Y₂InGa₅ in I4/mmm, tetragonal, on the lattice of Y2Al5In / DFT-PBE / bulk modulus: 68 GPa
CaMgCl₄ in C2/m, monoclinic, C2/m order with 50% unlike pairs / PBE+D3(BJ) / bulk modulus: 19 GPa
AlYO₃ in P3m1, trigonal / SevenNet-0 (machine-learned potential) / bulk modulus: 60 GPa; vs experimental value: AlYO3 (Pnma): bulk modulus 192 GPa (isothermal equation of state from diffraction to 8.8 GPa)
TaSi₂C₃ in P3m1, trigonal / SevenNet-l3i5 (machine-learned potential) / bulk modulus: 203 GPa
SnAl₂HfO₆ in P4/mmm, tetragonal / DFT-PBE / bulk modulus: 192 GPa
Ni₄PdCuSn₂ in R3̄m, rhombohedral / MACE-MPA-0 (machine-learned potential) / bulk modulus: 153 GPa
PbGe₃ in R3m, rhombohedral / PET-OMAD-S (machine-learned potential) / bulk modulus: 48 GPa
GaSc₃N₄ in Cmmm, orthorhombic / PET-OMAD-S (machine-learned potential) / bulk modulus: 201 GPa